Simulation summary

Within PBEsol, tetragonal Mn2GaAlGe2 (No. 99) (-1.6% biaxial strain in the (110) plane) is found to have an out-of-plane strain normal to (110) of 1.221 %.
Experiment gives LiGaGe (P63mc) a volume of 17.07 Å³/atom (diffraction). hexagonal LiGaGe (No. 186) was studied in AM05, where its atomic volume equals 17.2 Å^3/atom.
Within PBEsol, SnSi2O6 (C222) (on the lattice of GeSi2O6) is found to have a mean nearest-neighbor separation of 1.642 Å and a mean bond length between the Sn site and its 4 nearest neighbours of 1.914 Å.
Within r²SCAN, tetragonal Ge2ZrTiO6 (No. 123) is found to have a calculated direct band gap of 1.815 eV.
rhombohedral LiBiO3 (No. 167) (-3% biaxial strain in the (0001) plane) was studied in SevenNet-l3i5 (machine-learned potential), where its E_strained − E_unstrained equals 13.25 meV per atom and its mean in-plane stress (negative in compression) equals -5.790 GPa.
Li2As3 (C2/m) was studied in LDA, where its ΔHf equals -0.26 eV per atom.
Experiment gives Hf2Au (I4/mmm) a = 3.231, c = 11.606 Å (X-ray powder diffraction). tetragonal Hf2Au (No. 139) was studied in PBE, where its density equals 14.93 g/cm3, its mean nearest-neighbor separation equals 2.980 Å, its length of lattice vector a equals 3.243 Å, its cell length c equals 11.72 Å and its mean bond length between the Au site and its 8 nearest neighbours equals 2.980 Å.
hexagonal MgGa2SiO6 (No. 187) (at 1.5 GPa) was studied in HSE03, where its calculated direct band gap equals 1.877 eV.